Calculated properties

Q: What does a Pourbaix diagram (r2SCAN, with tabulated energies of ions and oxides) give for Pb₃MgLi₂ [P4/mmm] (pH: 7)?
A: The driving force to decompose in water at pH 7 and 0 V is 1.45 eV per atom, the share of its atoms other than O and H that dissolve or leave as gas at pH 7 and 0 V is 50 % and the volume of the solids with oxygen that it turns into at pH 7 and 0 V, over its own is 0.0.